1T-HfS₂ (No. 164)
functional: DFT (r2SCAN)
calculated smallest direct gap: 1.868 eV

FeCoPdNi (Pmmm), -3% uniaxial strain along [010]
functional: DFT-PBEsol
longest distance from Pd to its first shell of neighbours: 2.598 Å
mean transverse strain: 1.243 %

ordered Mg₀.₅Zn₀.₅O (No. 6), (001) plane strained biaxially by -1.5%
functional: rigid-ion Morse (force field)
volume: 11.7 Å³/atom

Ge₂BiSbTeSe₄ (No. 8)
functional: HSE06@PBE
calculated smallest direct gap: 0.427 eV

VMnAsSb (No. 156), pressurized to 2 GPa
functional: DFT (r2SCAN)
net magnetic moment: 1.10 μB/atom

InAlGa2As2Bi2 (Pm), +2.4% shear strain between [001] and [010]
functional: DFT-PBEsol
energy relative to the unstrained cell: 1.204 meV/atom
shear stress: 0.569 GPa

Sc2O2S (I4/mmm)
functional: DFT-PBE
remark: without LO-TO splitting
highest zone-center phonon frequency: 606 cm-1

ordered Hf₀.₅Ti₀.₅O₂ (No. 141), at the lattice parameters of HfZrO₄
functional: RPBE
calculated band gap: 1.28 eV
experimental value: Hf0.5Ti0.5O2 (orthorhombic, Pbcn): optical gap 3.42 eV (film, annealed, indirect allowed transition, XPS Hf:Ti 0.38:0.62, optical absorption)

LiBiSe3 (R-3c)
functional: r²SCAN+rVV10
density of states within about 0.2 eV of the Fermi level: 0.481 states/eV per atom

ordered Pd₂Ge₀.₅Si₀.₅ (No. 12), (001) plane strained biaxially by -3.6%
functional: MACE-MPA-0 (machine-learned potential)
remark: doubtful
energy relative to the unstrained cell: 22.72 meV/atom
mean in-plane stress, positive in tension: -6.184 GPa

NbTiN₂ (No. 12)
functional: DFT (r2SCAN)
volume: 10.1 Å³/atom

Tl₂SiF₆ (No. 225), (111) plane strained biaxially by -1%
functional: rev-vdW-DF2
calculated smallest direct gap: 4.809 eV

Au₆AgRbS₄ (No. 8), +2% [010] uniaxial strain, lateral dimensions fixed
functional: DFT-PBE
calculated band gap: 0.80 eV

Co3RuSiGe (Pm)
functional: DFT-PBE
formation energy: -0.24 eV/atom

BaMg2Bi2 (P-3m1), -1.2% uniaxial strain along [0001]
functional: DFT (LDA)
energy relative to the unstrained cell: 0.818 meV/atom
uniaxial stress, positive in tension: -0.646 GPa

CuSr₂O₂Br₂ (No. 139), +2.25% [001] uniaxial strain, lateral dimensions fixed
functional: rev-vdW-DF2+U
density of states within about 0.2 eV of the Fermi level: 0.119 states/eV per atom

Ni₆FeMn (No. 123), (001) plane strained biaxially by +1%
functional: DFT-PBEsol
density of states within about 0.2 eV of the Fermi level: 0.781 states/eV per atom
spin polarisation near the Fermi level: -31.17 %
largest spin moment on one atom: 3.257 μB
energy relative to the unstrained cell: 1.753 meV/atom
mean in-plane stress, positive in tension: 2.622 GPa

ordered Ta₀.₄Nb₀.₆P (No. 166)
functional: DFT-PBEsol
volume: 15.8 Å³/atom

vacancy-ordered double perovskite Cs₂TeCl₆, +2% (001) biaxial strain, out-of-plane dimension fixed
functional: DFT-PBEsol
remark: doubtful
hole mass (harmonic mean over directions): 2.606 m_e

TiBiFe2O6 (R3)
functional: DFT-PBEsol
volume: 11.3 Å³/atom

AlGaIn₂N₄ (No. 82)
functional: DFT (r2SCAN)
calculated band gap: 1.34 eV

NbGaC2 (P-3m1)
functional: PET-OMAD-S (machine-learned potential)
volume: 12.7 Å³/atom

Fe2CoPdNi4 (C2/m), +1.5% uniaxial strain along [010]
functional: MACE-MPA-0 (machine-learned potential)
volume: 11.9 Å³/atom

zinc-blende GaN (No. 216)
functional: GFN1-xTB (tight binding)
shear modulus (Hill average): 54.32 GPa
Young's modulus (Hill average): 137.2 GPa
energy relative to the wurtzite structure: -10.80 meV/atom
Poisson's ratio (Hill average): 0.263
Vickers hardness (empirical estimate): 8.202 GPa
longitudinal speed of sound in a polycrystal: 5.603 km/s
experimental value: Knoop hardness 1830 kgf/mm², or 17.95 GPa (zincblende); GaN (F-43m): Young's modulus 293 GPa (film, Berkovich nanoindentation); GaN (P63mc): Poisson's ratio 0.183 (298 K); GaN (hexagonal, P63mc): shear modulus 121 GPa (Voigt average of measured single-crystal stiffnesses); GaN (wurtzite, P63mc): longitudinal speed of sound 8 km/s